{"formula": "Sn₃Si₅C₄", "sg": "Pm", "xc": "r2SCAN meta-GGA", "density of electronic states g(E) within roughly 0.4 eV on either side of the Fermi level [states/eV per atom]": 0.240}
{"formula": "(010) Mn₂Fe₂Co surface", "sg": "Cm", "case": "3.6 Å thick film", "xc": "MEAM (force field)", "surface energy γ [J/m^2]": 1.98}
{"formula": "2H-WS₂", "case": "isolated sheet, 3-layer-thick film", "experiment": "WS2 (R3m): ionisation energy = 5.74 eV (film, 1 layer)", "xc": "DFT (PBE)", "ionization potential (IP) [eV]": 5.24}
{"formula": "Ti₂CrN₃", "sg": "Immm", "xc": "DFT (PBE)", "formation enthalpy [eV/atom]": -1.31}
{"formula": "α-LiFeO2-type LiInO₂", "case": "Zn incorporated on the Li sublattice, substituted fraction x = 1/8", "xc": "r2SCAN meta-GGA", "lattice constant a [angstrom]": 4.382, "c lattice constant [angstrom]": 9.225, "⟨d_NN⟩ (dopant site, 4-fold coordination) [angstrom]": 2.136, "relative change in volume per atom [%]": 1.631}
{"formula": "(112̄0) Mg₂AsI surface", "sg": "R3m", "case": "4.5 Å thick film", "xc": "DFT (PBE)", "CBM depth below vacuum [eV]": 3.34}
{"formula": "SnZnSe₂", "sg": "R3m", "case": "isolated sheet, 2-layer-thick film", "xc": "HSE06 hybrid DFT", "calculated lowest direct band-gap energy E_dir [eV]": 1.314}
{"formula": "In₃Al₄P₄As₃", "sg": "Cm", "case": "Te incorporated on the As sublattice (site 3 of 3), substituted fraction x = 1/9", "xc": "DFT (PBE)", "remark": "doubtful", "total spin moment per cell [μB]": 0.331, "max. atomic spin moment m_s [μB]": 0.015}
{"formula": "MnP-type NiSi", "case": "Al incorporated on the Si sublattice, substituted fraction x = 1/16", "xc": "MACE-MPA-0 (machine-learned potential)", "substitution energy E_sub [eV]": -0.06}
{"formula": "(112̄0) ScAlO₃ surface", "sg": "R3c", "case": "5.1 Å thick film", "xc": "DFT (PBE)", "calculated lowest direct band-gap energy E_dir [eV]": 3.688}
{"formula": "HgZnS₂", "sg": "R3m", "xc": "GLLB-SC", "calculated lowest direct band-gap energy E_dir [eV]": 1.301}
{"formula": "Rb₂MgZnH₆", "sg": "Fm3̄m", "xc": "r2SCAN meta-GGA", "remark": "doubtful: it includes the strain energy of another functional's geometry", "formation energy referenced to the Pm3̄m phases of RbMgH₃ and RbZnH₃ [meV atom⁻¹]": 8.247}